Simulation summary

Ba5Sb2O2 in Amm2, #38 / HSE06 / theoretical minimum direct band gap: 0.91 eV
NaLiO in Pnma / HSE06 / theoretical minimum direct band gap: 4.11 eV
ZnGa2GeP4 in I-42m, #121 / HSE06 / theoretical minimum direct band gap: 2.17 eV / theoretical band-gap energy (incl. SOC): 2.07 eV / crystallographic density Dx: 4.11 g/cm³ / decomposition energy ΔEd (compound minus competing phases): 2 meV/atom
LiVO2(OH)2 in C2, #5 / HSE06 / theoretical minimum direct band gap: 4.93 eV
Li4Ta7TeO22 in R-3, #148 / r2SCANh / theoretical minimum direct band gap: 2.93 eV / theoretical band-gap energy (incl. SOC): 2.64 eV / crystallographic density Dx: 7.21 g/cm³ / decomposition energy ΔEd (compound minus competing phases): 45 meV/atom
inverse spinel MgGa2O4 in Imma, #74 / HSE06 / theoretical minimum direct band gap: 4.53 eV
Cs3RbPtTe in P21/m, #11 / r2SCAN+rVV10 / theoretical minimum direct band gap: 2.14 eV
Zn4Be12PoSe15 in Cm, #8 / r2SCANh / theoretical minimum direct band gap: 3.18 eV / theoretical band-gap energy (incl. SOC): 2.78 eV / crystallographic density Dx: 4.84 g/cm³ / decomposition energy ΔEd (compound minus competing phases): 47 meV/atom
Cs7Ca2H11 in I4/mmm, #139 / r2SCAN+rVV10 / theoretical minimum direct band gap: 2.90 eV
wolframite-type GaTaO4 in P2/c, #13 / HSE06 / theoretical minimum direct band gap: 5.41 eV / theoretical band-gap energy (incl. SOC): 5.20 eV / crystallographic density Dx: 8.22 g/cm³ / decomposition energy ΔEd (compound minus competing phases): 9 meV/atom [lab value: band gap = 4.61 eV (powder, diffuse reflectance)]
ordered AgAu2Ga1.5Al1.5O6 in C2/m, #12, without spin polarization / HSE06 / theoretical minimum direct band gap: 1.88 eV
ZnGe2P2 in I41/amd / HSE06 / theoretical minimum direct band gap: 0.20 eV
Sr6Mn2TiGe3O18 in P3m1, #156 / HSE06 / theoretical minimum direct band gap: 2.75 eV
MgNiO3 in P-31c, #163 / r2SCAN+U+rVV10 / theoretical minimum direct band gap: 1.73 eV
YWN3 in Pnma, #62 / HSE06 / theoretical minimum direct band gap: 3.20 eV / theoretical band-gap energy (incl. SOC): 3.09 eV
KV3O8 in Pc / HSE06 / theoretical minimum direct band gap: 3.61 eV [lab value: KV3O8 (P21/m): smallest direct gap = 2.23 eV (powder, diffuse reflectance)]
Mg7Zn3Ni5O15 in Imm2 / HSE06 / theoretical minimum direct band gap: 4.17 eV / crystallographic density Dx: 5.36 g/cm³ / decomposition energy ΔEd (compound minus competing phases): 26 meV/atom
Ca2Bi2Mg2O9 in P-3c1, #165 / PBEsol / theoretical minimum direct band gap: 1.83 eV
NaAlHfO4 in Pnma, #62 / HSE06 / theoretical minimum direct band gap: 5.57 eV / theoretical band-gap energy (incl. SOC): 5.57 eV / crystallographic density Dx: 5.84 g/cm³ / decomposition energy ΔEd (compound minus competing phases): 110 meV/atom
Ba3Y4O9 in R3, #146 / HSE06 / theoretical minimum direct band gap: 5.12 eV [lab value: band gap = 5.59 eV (powder, diffuse reflectance)]
ordered CsSbTe0.5Se1.5 in P-1, #2 / HSE06 / theoretical minimum direct band gap: 2.01 eV / theoretical band-gap energy (incl. SOC): 1.91 eV
ordered Cd0.5Zn0.5Sb in P212121, #19 / HSE06 / theoretical minimum direct band gap: 0.75 eV / theoretical band-gap energy (incl. SOC): 0.42 eV
NiNbF8 in P-1 / HSE06 / theoretical minimum direct band gap: 2.05 eV / theoretical band-gap energy (incl. SOC): 1.95 eV
KTeO3 in Fm-3m, #225 / HSE06 / theoretical minimum direct band gap: 2.07 eV / theoretical band-gap energy (incl. SOC): 0.51 eV
GaSb / HSE06+D3 / theoretical minimum direct band gap: 1.11 eV / theoretical band-gap energy (incl. SOC): 0.86 eV / crystallographic density Dx: 5.75 g/cm³ / decomposition energy ΔEd (compound minus competing phases): -186 meV/atom [lab value: band gap = 0.72 eV (sphalerite), band gap = 0.67 eV, density = 5.6137 g/cm³ (single crystal, 298 K)]
Ba2CdTeO6 in Fm-3m, #225 / HSE06 / theoretical minimum direct band gap: 2.87 eV / theoretical band-gap energy (incl. SOC): 2.87 eV [lab value: Ba2CdTeO6 (I4/m): band gap = 3.3 eV (powder, diffuse reflectance)]
LiBaCaNbO5 in P4/nmm, #129 / HSE06 / theoretical minimum direct band gap: 4.46 eV / crystallographic density Dx: 4.90 g/cm³ / decomposition energy ΔEd (compound minus competing phases): 82 meV/atom
zinc-blende CdTe in F-43m / r2SCANh / theoretical minimum direct band gap: 1.65 eV / crystallographic density Dx: 5.66 g/cm³ / decomposition energy ΔEd (compound minus competing phases): -357 meV/atom [lab value: band gap = 1.5 eV (zinc blende), density = 5.854 g/cm³ (zincblende)]
Mg2OSe in Pmmn, #59 / r2SCAN / theoretical minimum direct band gap: 3.39 eV
BiBO3 in P21/c, #14 / HSE06 / theoretical minimum direct band gap: 4.43 eV / theoretical band-gap energy (incl. SOC): 3.95 eV
Ba5Sr2O5(O2)2 in I4/mmm / r2SCAN / theoretical minimum direct band gap: 2.66 eV
Ca4Ni3O10 in Pbca, #61 / HSE06 / theoretical minimum direct band gap: 2.52 eV